Within r²SCAN, HfTi2SiO8 in Pmmm (at 7.5 GPa) is found to have a unit cell dimension a of 2.941 Å, a lattice parameter b of 6.391 Å, a unit-cell parameter c of 6.436 Å, a volumetric mass density of 5.907 g cm⁻³, a mean NN distance of 1.884 Å and a shortest bond length from Ti to its first coordination sphere of 1.877 Å. Within LDA, Ga2PAs in Pm (+2.4% biaxial strain in the (010) plane) is found to have a unit cell dimension a of 6.898 Å, a lattice parameter b of 3.846 Å, a unit-cell parameter c of 9.759 Å, a volumetric mass density of 4.721 g cm⁻³, a mean NN distance of 2.392 Å and a shortest bond length from P to its first coordination sphere of 2.370 Å. Hf3Zr2N5 in R-3m was studied in GGA-PBE, where its unit cell dimension a equals 3.224 Å, its unit-cell parameter c equals 39.50 Å, its volumetric mass density equals 11.04 g cm⁻³, its mean NN distance equals 2.266 Å, its shortest bond length from Hf to its first coordination sphere equals 2.248 Å and its maximum distance from Hf to its first-shell neighbors equals 2.276 Å. PbF2 in Fm-3m was studied in GGA-PBE, where its unit cell dimension a equals 6.001 Å, its volumetric mass density equals 7.537 g cm⁻³, its mean NN distance equals 2.598 Å, its shortest bond length from F to its first coordination sphere equals 2.598 Å and its maximum distance from F to its first-shell neighbors equals 2.598 Å. Experiment gives it a = 5.94 Å and a density of 7.79 g/cm³ (fluorite, 300 K, X-ray density). Within GGA-PBE, Cs4PbSnSe6 in Cm (+1% biaxial strain in the (001) plane) is found to have a unit cell dimension a of 15.47 Å, a lattice parameter b of 7.729 Å, a unit-cell parameter c of 10.93 Å, a volumetric mass density of 4.180 g cm⁻³, a mean NN distance of 2.946 Å and a shortest bond length from Cs to its first coordination sphere of 3.657 Å. Within GGA-PBEsol, tetragonal KNbO3 is found to have a unit cell dimension a of 3.970 Å, a unit-cell parameter c of 4.061 Å, a volumetric mass density of 4.670 g cm⁻³, a mean NN distance of 2.097 Å and a shortest Nb–X distance (X any atom) of 1.864 Å. In the lab, KNbO3 (P4mm) shows a = 3.997, c = 4.064 Å (tetragonal, phase above 224 C). In the lab, KNbO3 (distorted perovskite, Amm2) shows a density of 4.62 g/cm³. Sb2S in Cmce (at 6 GPa) was studied in GGA-PBEsol, where its unit cell dimension a equals 3.661 Å, its lattice parameter b equals 13.43 Å, its unit-cell parameter c equals 10.84 Å, its volumetric mass density equals 6.866 g cm⁻³ and its mean NN distance equals 2.650 Å. TiSn2S3Se3 in P3m1 was studied in PBE+D3(BJ), where its unit cell dimension a equals 3.660 Å, its unit-cell parameter c equals 17.57 Å, its volumetric mass density equals 5.037 g cm⁻³, its mean NN distance equals 2.579 Å, its shortest bond length from Sn to its first coordination sphere equals 2.585 Å and its maximum distance from Sn to its first-shell neighbors equals 2.679 Å.